First-principles data

When RbSn2Br5 (space group I4/mcm, tetragonal) (on the r2SCAN+rVV10 structure) is calculated with r2SCANh, the computed VBM–CBM gap is 3.10 eV. Measurements on it find an optical gap of 3.2 eV (powder, optical spectroscopy).

When KInS2 (space group C2/c, monoclinic) is calculated with revPBE+D3, the ΔHf is -1.01 eV per atom.

We ran revPBE on Zn2Te3O8 (space group C2/c) (remark: it relaxed far from the starting structure) and found that its electronic part of the relative permittivity (εel) is 3.70.

We ran optB88-vdW on hexagonal ReB2 (space group P6_3/mmc, hexagonal) and found that its polycrystalline shear modulus G is 265 GPa, its tensile modulus (isotropic) is 628 GPa, its isotropic transverse contraction ratio is 0.185, its elastic stiffness constant C11 is 628 GPa, its elastic stiffness constant C12 is 151 GPa and its elastic stiffness constant C13 is 123 GPa. As measured, it has a shear modulus of 276 GPa (polycrystal, 300 K, resonant ultrasound spectroscopy), a Young's modulus of 712 GPa, a Poisson's ratio of 0.163 (polycrystal, 300 K, resonant ultrasound spectroscopy), a C11 of 674 GPa (hexagonal ReB2 type, 295 K, resonant ultrasound spectroscopy), a C12 of 192 GPa (hexagonal ReB2 type, 295 K, resonant ultrasound spectroscopy) and a C13 of 185 GPa (295 K, resonant ultrasound spectroscopy).

We ran AM05 on Ce3Al (space group P63/mmc) and found that its magnetization M is 0.00 μB/atom.

We ran vdW-DF3-opt2 on K2Te (space group Fm-3m, cubic) and found that its cell volume per atom is 44.2 A^3/atom. In experiments on it, the volume is 45.15 Å³/atom (diffraction).

We ran MS2 on B33 HfPt (space group Cmcm, orthorhombic) and found that its ΔHf is -1.11 eV per atom. Measurements on it find a formation enthalpy of -226 kJ/mol (experimental value quoted from Gachon et al.).

When KB6 (space group Pm-3m, cubic) is calculated with hybrid DFT (HSE06), the computed VBM–CBM gap is 0.00 eV.

When A-type Pr2O3 (space group P-3m1, trigonal) is calculated with hybrid DFT (HSE06) (remark: 4f levels left out), the computed VBM–CBM gap is 5.19 eV. As measured, it has a band gap of 3.8 eV (hexagonal).

When chalcopyrite AgGaSe2 is calculated with AM05, the ΔHf is -0.43 eV per atom. As measured, it has a formation enthalpy of -239.4 kJ/mol (298 K, EMF).

When SrGeO3 (space group Pm-3m) is calculated with optB86b-vdW, the elastic stiffness constant C33 is 306 GPa, the elastic stiffness constant C44 is 148 GPa and the elastic stiffness constant C66 is 148 GPa.

When olivine-type Mg2GeSe4 (on the r2SCAN structure) is calculated with HSE06 with spin-orbit coupling, the computed direct band gap is 2.45 eV. In the lab, it shows a band gap of 2.02 eV (orthorhombic, single crystal).

When ω-WB2 is calculated with r2SCAN+D4, the elastic stiffness constant C33 is 731 GPa, the elastic stiffness constant C44 is 248 GPa and the elastic stiffness constant C66 is 242 GPa.

When MoI2 (space group Cmce, orthorhombic) is calculated with PBE+U (remark: it relaxed far from the starting structure), the spin contribution to the Mo magnetic moment is 3.08 μB.

We ran DFT (r2SCAN) on Zr2Ga (space group I4/mcm, tetragonal) and found that its ΔHf is -0.53 eV per atom. In experiments on it, the formation enthalpy is -0.5535 eV/atom (powder, high-temperature direct synthesis calorimetry).

We ran PBE0 on Fe3Al2Si3O12 (space group Ia-3d) and found that its ΔHf is -2.58 eV per atom. In experiments on Fe3Al2Si3O12 (Ia-3d), the formation enthalpy is -5265.5 kJ/mol (almandine, 298.15 K).